First-principles data

In the lab, unstrained CuGaSe2 (I-42d) shows a volume of 21.76 Å³/atom (293 K, diffraction). Within DFT-PBE, chalcopyrite CuGaSe2 in I-42d (+0.5% biaxial strain in the (001) plane) is found to have an atomic volume of 22.7 Å³/atom.
cubic MgNb3 in Fm-3m was studied in DFT-PBEsol, where its atomic volume equals 17.9 Å³/atom.
monoclinic Al3In2As3Sb2 in Cm was studied in PET-OMAD-S (machine-learned potential), where its atomic volume equals 27.4 Å³/atom.
rhombohedral Si2GeSn in R3m was studied in rSCAN, where its atomic volume equals 24.4 Å³/atom.
PbSiGe2 in Pmm2 (+0.8% uniaxial strain along [100]) was studied in DFT-PBEsol, where its atomic volume equals 26.1 Å³/atom.
In the lab, HfO2 (P21/c) shows a volume of 11.53 Å³/atom (diffraction). ferroelectric orthorhombic HfO2 was studied in rVV10, where its atomic volume equals 11.4 Å³/atom.
Ti3Mo5CN7 in Cm (+2.4% biaxial strain in the (010) plane) was studied in PET-OMAD-S (machine-learned potential), where its atomic volume equals 10.1 Å³/atom.
Ge2C in Imm2 was studied in DFT-PBE, where its atomic volume equals 15.5 Å³/atom.